Simulation summary

Ti2CuAl (No. 47), 12 GPa
functional: GGA-PBEsol
average volume per atom: 14 Å3/atom

Zr2CoSi3 (P63/mmc)
functional: HSE
ΔH_f: -0.6 eV atom⁻¹

SiGe (P3m1)
functional: GW (G₀W₀@r²SCAN)
theoretical minimum direct band gap: 1.475 eV

COTe (No. 160), uniaxial [11-20] strain of +2%, laterally clamped
functional: optB88-vdW
theoretical band gap E_g: 2.6 eV

RuCo2NiAl4 (No. 123), biaxial ε_∥ = -2.4%, (100) plane
functional: GGA-PBEsol
average volume per atom: 12 Å3/atom

MgSnP2O8 (No. 12), +1% biaxial strain in (010), no Poisson relaxation
functional: B3PW91
theoretical minimum direct band gap: 5.177 eV

Cu2ZnGeS2Se2 (No. 5)
functional: GGA-PBEsol
average volume per atom: 20 Å3/atom

AgCl4 (No. 12)
functional: rev-vdW-DF2
remark: doubtful
near-Fermi-level density of states (DOS, window half-width ≈ 0.2 eV): 0.570 states/eV per atom

C5H5NO3S (No. 14), 3 GPa
functional: rVV10
average volume per atom: 9 Å3/atom
observed: C5H5NO3S (P21/c) at ambient pressure: volume 10.26 Å³/atom (298 K, diffraction)

HfFe2Al (No. 225), uniaxial [110] strain of -2%
functional: HISS
theoretical band gap E_g: 0.0 eV

GaSc2N3 (Cmcm), -1.5% biaxial strain in the (100) plane
functional: PET-OMAD-S+D3(BJ) (machine-learned potential)
average volume per atom: 12 Å3/atom

NaBaCoH6 (No. 216), +3.38% [110]/[001] shear strain
functional: HSE
remark: doubtful
conduction-band effective mass: 1.06 m0